* SnBi2Au2Sb (Pmm2): DFT (PBE) computed electronic band gap 0.00 eV
* tungsten triselenide (P-42_1m), ε_biax = -0.8% in the (001) plane: GFN1-xTB (tight binding) (remark: doubtful: it relaxed to a cell whose proportions differ from the given one's by over 8%) computed lowest direct bandgap 0.769 eV
* tungsten(IV) sulfide (P6_3/mmc), ε_biax = -3% in the (0001) plane, all other strains zero: PBE0 computed lowest direct bandgap 3.512 eV; vs experiment: WS2 (P63/mmc): smallest direct gap = 1.97 eV (roughly, as the A exciton's energy, at an unstated temperature, by spectroscopic ellipsometry, on exfoliated multilayer flakes)
* NiWO4 (P2/c), +3% uniaxial strain along [100]: BLYP (remark: not the ground state) magnetization M 0.33 Bohr magnetons per atom
* ZrSSe, 2D form: DFT (PBEsol) computed electronic band gap 0.55 eV
* ZnMgSiO4 (I2_12_12_1): rigid-ion Morse (force field) K0 130 GPa
* ordered GaAs0.5Sb0.5 (P3m1): DFT (PBE) formation enthalpy -0.22 eV atom⁻¹
* cubic calcium ruthenium trioxide: DFT (PBEsol) K0 180 GPa
* InTe (Fm-3m): PBEsol+D3 DOS within ~0.2 eV of EF 0.432 states/eV per atom
* AlGaO3 (Cm): MACE-MPA-0+D3(BJ) (machine-learned potential) atomic volume 10.1 Å³/atom
* ordered W0.5Mo0.5N (Pmm2): PET-OMAD-S (machine-learned potential) formation enthalpy -0.43 eV atom⁻¹
* LiBr (F-43m): SevenNet-0 (machine-learned potential) Voigt–Reuss–Hill shear modulus 8.47 GPa, polycrystalline Young's modulus (Hill) 22.44 GPa, C11 28.24 GPa, C12 17.96 GPa, C44 11.83 GPa, VRH Poisson's ratio 0.325; vs experiment: LiBr (NaCl structure, Fm-3m): Young's modulus = 37.67 GPa (polycrystal, 298 K, Voigt-Reuss-Hill average of single-crystal constants, from single-crystal elastic constants); LiBr (rock salt, Fm-3m): shear modulus = 14.7 GPa (300 K, Hill average of single-crystal elastic constants, ultrasonic pulse), Poisson's ratio = 0.259 (300 K, Hill average of single-crystal elastic constants, ultrasonic pulse)
* ordered Mg0.75Zn0.25O (Pm-3m), ε_biax = -1.6% in the (001) plane: DFT (PBE) (remark: without LO-TO splitting) highest Γ-point phonon frequency 534 cm^-1
* InBP2 (P3m1): PET-MAD-S 1.6 (machine-learned potential) formation enthalpy 0.06 eV atom⁻¹
* ordered GeS1.5Se0.5, 2D form: DFT (PBEsol) (remark: doubtful) E_vac − E_VBM 5.79 eV
* GaInO3 (Cm): HSE03 computed electronic band gap 2.53 eV; vs experiment: GaInO3 (β-Ga2O3 type, C2/m): band gap = 3.3 eV (approximate)
* CdSe, sheet: DFT (PBE) computed electronic band gap 1.22 eV
* Co3PdGeSi (Pmma): DFT (PBE) crystal density 8.558 g/cm3, average nearest-neighbor distance 2.375 Å, a-axis length 4.954 Å, unit cell dimension b 3.705 Å, c 8.118 Å, mean radius of the first coordination shell around the cobalt site 2.595 Å
* ordered Sn1.5Ge1.5N4 (R-3m): PET-OMAD-S (machine-learned potential) K0 198 GPa
* CuAg (P4/mmm), uniaxially strained by -3% along [001]: DFT-LDA (remark: doubtful: the k-mesh, or the interpolation on it, may be too coarse) strain energy 3.316 meV atom⁻¹, stress along the uniaxial loading direction (positive for tension) -1.705 GPa
* BiVS4 (P2/m): PBE+D3(BJ) magnetization M 0.02 Bohr magnetons per atom
* PdCs2C2 (P-3m1): PBE+rVV10L computed electronic band gap 1.67 eV
* La2TaNbN4 (P-6m2): PET-OMat-S (machine-learned potential) K0 205 GPa
* NbVC2 (P4/mmm): revTPSS atomic volume 10.1 Å³/atom
* β-PdBi2: DFT (PBEsol) K0 67 GPa
* AlTlMg2Br8 (Cmmm): PET-MAD-S 1.6 (machine-learned potential) (remark: without LO-TO splitting) highest Γ-point phonon frequency 309 cm^-1
* 1T-titanium(IV) selenide: r²SCAN+D3(BJ) lowest zone-center optical phonon frequency (negative if imaginary) 145.7 cm^-1
* rhombohedral nickel subselenide (R32), ε_biax = -0.5% in the (0001) plane: DFT-LDA lowest zone-center optical phonon frequency (negative if imaginary) 161.3 cm^-1
* V2NbTaO10 (Amm2): DFT (PBE) atomic volume 15.9 Å³/atom
* Zr2BiKO6 (Pmm2): HSE06@PBE computed lowest direct bandgap 4.811 eV
* zinc-blende FeN (F-43m), at 6 GPa: DFT (PBE) (remark: doubtful) atomic volume 9.4 Å³/atom; vs experiment: FeN (F-43m) at ambient pressure: volume = 9.99 Å³/atom (diffraction)
* ordered Ge0.5Sn0.5O2 (Cmmm): DFT (PBE) Voigt–Reuss–Hill shear modulus 86.23 GPa, polycrystalline Young's modulus (Hill) 221.3 GPa